Benchmark for KCO2N5 (P21/c)

### Volume
| source | value | notes |
|---|---|---|
| PBEsol | 14.45 Å³/atom | calculated |
| r2SCAN | 14.04 Å³/atom | calculated |
| lab | 13.94 Å³/atom | 200 K, diffraction |